[LDA] Ba5SrO2S4 [C2/m] (remark: doubtful: it includes the strain energy of another functional's geometry): mixing energy relative to Ba3OS2 and Sr3OS2 in the P-3m1 structure = -0.452 meV/atom
[HISS] MgZn3Se3Te [Pmm2]: theoretical E_gap = 2.61 eV
[DD-RSH-CAM] YH2S2Cl [P2_1/m]: theoretical E_gap = 4.38 eV
[HSE06] MgV2Te4 [C2/m]: cell volume per atom = 25.6 Å³/atom
[r²SCAN] Zr6PtAg [Pm-3]: N(E) within ~0.2 eV of EF = 1.051 states/eV per atom
[optPBE-vdW] tetragonal SrCuO2, biaxially strained by -0.8% in the (001) plane (remark: without LO-TO splitting): highest Γ-point phonon frequency = 510 cm^-1 [experimental value: unstrained SrCuO2 (Cmcm): highest zone-centre phonon = 580 cm⁻¹ (single crystal, polarized far-infrared reflectivity fit)]
[HSE06] AgFeO2 [I-42d]: theoretical E_gap = 2.14 eV [experimental value: AgFeO2 (3-layer polytype, R-3m): optical gap = 1.82 eV (powder, diffuse reflectance)]
[HSE06] RuWP2 [P6_3/mmc] (remark: without LO-TO splitting): highest Γ-point phonon frequency = 414 cm^-1